Simulation summary

formula & space group & case & functional & remark & result & observed \\
\hline
CaHfS3 & R-3 & - & vdW-DF2 & - & directionally averaged hole effective mass (harmonic mean) 0.635 m_e & - \\
HfFeGa2 intermetallic & Cmcm & - & r2SCAN meta-GGA & - & cell volume per atom 15.5 A^3/atom & HfFeGa2 (Pnma): volume 15.50 Å³/atom (diffraction) \\
RbCdCl2Br & P4/mmm & +2% uniaxial strain along [001] & r2SCAN0 & - & theoretical band gap 3.89 eV & - \\
AgScSeTe & R3m & - & DFT (PBEsol) & doubtful: the gap is so narrow that the bands may be inverted & directionally averaged hole effective mass (harmonic mean) 0.189 m_e & - \\